DFT results

SrAgBi in P63/mmc by HSE06 => computed electronic band gap 0.00 eV
Fe8Si in I4/mmm by r²SCAN => average Bader charge of Fe 0.04 e, average Bader charge of Si -0.29 e
Al2PuAmO6 in Cm by r²SCAN => magnetization M 1.10 μ_B/atom
Ni(VO)2(PO4)2 in P21/c by r2SCAN+U => elastic stiffness C11 221 GPa, elastic stiffness C12 78.8 GPa, elastic stiffness C13 86.3 GPa, elastic stiffness C22 160 GPa, elastic stiffness C23 52.8 GPa, elastic stiffness C33 155 GPa
AcCoSbO6 in C2 by r2SCAN+U => computed smallest direct gap 1.92 eV, computed fundamental gap including spin–orbit effects 1.91 eV
ScPt4Al3 in R-3m by r²SCAN => average Bader charge of Sc 1.72 e, average Bader charge of Pt -2.03 e, average Bader charge of Al 2.13 e
RbTl2GeS3 in C2/m by r2SCAN+rVV10 => occupied Ge 4s band center relative to the valence band maximum -9.50 eV, number of electrons in occupied 4p states per Ge atom 2.3, number of electrons in occupied 3p states per S atom 4.7, occupied S 3p band center relative to the valence band maximum -2.07 eV
Cr2GeC in R-3m by r²SCAN => Fermi-level density of states 0.59 per eV per atom
Sc3ZrCu2 in P4/mmm by r²SCAN => magnetization M 0.00 μ_B/atom
Y2Pd3Ge4 in Cmce by r²SCAN => unscreened free-electron (Drude) plasma energy 3.42 eV, smallest principal value of unscreened ħω_p 3.26 eV, ħω of the lowest plasmon 15.74 eV, quasi-static Q_LSPR (−ε1/ε2) at 633 nm 0.26, fraction of incident sunlight absorbed by an opaque specimen 40 %, visible light transmission (VLT) through a 10 nm film 26 %
CaB3O4(OH)3 in P21/c by r2SCAN shifted to the HSE06 gap => refractive index (589 nm, 45° from c) 1.59, b-axis refractive index at 589 nm 1.61, principal refractive index at 589 nm (37° from a) 1.63
Ta4Nb3W2 in C2/m by r²SCAN => formation energy -0.02 eV/atom
Y2CoC4 in Ibam by r²SCAN => elastic stiffness C44 55.8 GPa, elastic stiffness C55 70.1 GPa, elastic stiffness C66 45.3 GPa
Na2CuSi4O10 in P-1 by r²SCAN => electron effective mass along the a axis 7.4 m_0, conduction-band effective mass at 10° from the c axis 42 m_0
Li6CuB4O10 in P-1 by r2SCAN+U => volume per atom 9.4 A^3/atom [experimental value: Li6CuB4O10 (P1): volume = 9.40 Å³/atom (153 K, diffraction)]
Y2Cu2Ga in C2/c by r²SCAN => average Bader charge of Y 1.56 e, average Bader charge of Cu -1.06 e, average Bader charge of Ga -0.99 e